USbS [I4/mmm]
functional: LDA
net magnetization: 0.84 μB per atom

Pt5Ni4Co [P4/mmm]
functional: optB88-vdW
net magnetization: 0.59 μB per atom

CaCrRh2 [P4/mmm], at 12 GPa
functional: PBEsol+SOC
net magnetization: 0.47 μB per atom

Cr2Pd3Pt3 [Fmmm]
functional: HISS
remark: not the ground state
net magnetization: 0.19 μB per atom

PuSb [Fm-3m]
functional: HSE06
net magnetization: 2.54 μB per atom
observed: net moment = 0.335 μB/atom (by magnetisation measurements)

hexagonal Laves phase PuOs2, shear strain of +1.5% between the [1-100] and [11-20] directions
functional: r²SCAN
net magnetization: 1.36 μB per atom

TiVMo2O6 [R3]
functional: HSE06
remark: doubtful
net magnetization: 0.10 μB per atom

Nb2CoAl3 [Cmmm]
functional: SOGGA11
net magnetization: 0.11 μB per atom